Computed values

[r²SCAN] IrIn₂Sn₂ in Aea2, (1+1) SL (remark: doubtful): formation energy = -0.17 eV per atom
[GGA-PBEsol] KScO₂ in P6₃/mmc: onset of strong absorption (10 per μm) = 4.389 eV, reflectance at 589 nm = 12.71 %, refractive index at 589 nm = 2.108, extinction coefficient at 589 nm = 0.000, refractive index at 193 nm = 2.119, extinction coefficient at 193 nm = 0.606
[HISS] ordered PbSe₀.₅S₀.₅ in P4/mmm, (3+3) SL: calculated band gap = 0.84 eV [experiment: PbSe0.5S0.5 (alloy, Fm-3m): band gap = 0.33 eV (300 K)]
[DFT-LDA] zinc-blende CdSe in F-43m: volume = 27.1 Å³ per atom [experiment: CdSe (P63mc): volume = 28.05 Å³/atom (diffraction)]
[PBEsol+SOC] TiNbCo₄ in Pmma, (2+2) SL: net magnetic moment = 0.28 μB per atom
[PBEsol+U] Nd2InAl in P4/mmm: volume = 29.0 Å³ per atom
[B1WC] CaO2 in I4/mmm: calculated band gap = 4.70 eV
[DFT-LDA] CsCl-type PtAl: density of states within about 0.4 eV of the Fermi level = 0.346 states/eV per atom
[PET-OMAD-S (machine-learned potential)] Mg2RuCu in P4/mmm: volume = 14.6 Å³ per atom
[HSEsol] Ni₄BC in P3̄m1, (2+2) SL: density of states within about 0.4 eV of the Fermi level = 0.296 states/eV per atom
[WC] TaCoNiSi₃ in R3m: density of states within about 0.4 eV of the Fermi level = 0.264 states/eV per atom
[rev-vdW-DF2] ordered SnS₀.₂₅Se₀.₇₅ in Pm: volume = 26.7 Å³ per atom
[r²SCAN] L10 VIr in P4/mmm: lattice constant a = 2.743 Å, lattice constant c = 3.641 Å, density = 14.74 g/cm³, mean distance to the nearest neighbour = 2.660 Å, mean distance from V to its 12 nearest neighbours = 2.688 Å [experiment: a = 2.74, c = 3.68 Å (tetragonally distorted CsCl type)]
[AM05] La₄MgAgPb₂ in P4/mmm, (1+1) SL: formation energy = -0.41 eV per atom
[PET-OMat-S (machine-learned potential)] CoNiCuSn in Pm, (2+2) SL: shear modulus (Hill average) = 57.80 GPa, Young's modulus (Hill average) = 153.1 GPa, Poisson's ratio (Hill average) = 0.325, longitudinal speed of sound in a polycrystal = 4.870 km/s, transverse speed of sound in a polycrystal = 2.483 km/s, elastic Debye temperature = 349.8 K
[r²SCAN] rock salt magnesium telluride (remark: doubtful: two programs disagree under PBEsol): extinction coefficient at 193 nm = 2.781
[rev-vdW-DF2] GaSe, sheet, two layers, turned 180°, Se over a deeper Se: ionization potential = 5.65 eV
[GGA-PBEsol] Ti₂PdIrSiGe in Pm, (1+1) SL: volume = 14.7 Å³ per atom
[r²SCAN] Ti8VMo in P4/n, 2 + 2 superlattice: density of states within about 0.4 eV of the Fermi level = 1.586 states/eV per atom
[GGA-PBEsol] ScCoBC in Pmm2, (2+2) SL: volume = 10.7 Å³ per atom
[r²SCAN] In4SeS in R3m, 1 + 1 superlattice: formation energy = -0.38 eV per atom
[LDA (VWN)] W₂Rh₄CuNi in P4/mmm, (1+1) SL: density of states within about 0.4 eV of the Fermi level = 0.721 states/eV per atom
[WC] BaAg2Al in Cmcm (remark: doubtful: it includes the strain energy of another functional's geometry): formation energy = -0.22 eV per atom
[MACE-MPA-0 (machine-learned potential)] elemental silver in Im3̄m: volume = 18.3 Å³ per atom [experiment: Ag (Fm-3m): volume = 17.05 Å³/atom (293 K, diffraction)]
[HSE] Ba2Sr2SeSTe2 in Pmm2, 1 + 1 superlattice: calculated band gap = 2.43 eV
[GGA-PBEsol] TiAlRu in Pmma, (2+2) SL: volume = 14.8 Å³ per atom
[GGA-PBEsol] WV₄Al in F4̄3m: density of states within about 0.4 eV of the Fermi level = 1.216 states/eV per atom
[r²SCAN] SrMg2InO in P4/mmm: volume = 20.6 Å³ per atom
[GGA-PBEsol] ordered Zr₀.₅Ti₀.₅Mn₂ in F4̄3m: density of states within about 0.4 eV of the Fermi level = 1.255 states/eV per atom, spin polarisation near the Fermi level = 20.06 %, shear modulus (Hill average) = 55.17 GPa, Young's modulus (Hill average) = 152.2 GPa, elastic constant C11 = 275.7 GPa, elastic constant C12 = 178.5 GPa
[HSE] PtPdNiGa in Pmmm: formation energy = -0.64 eV per atom
[PET-OMat-S+D3(BJ) (machine-learned potential)] RbAlAs in C2/m: volume = 27.1 Å³ per atom
[MACE-MPA-0 (machine-learned potential)] MoIrCo₂ in Amm2: bulk modulus = 264 GPa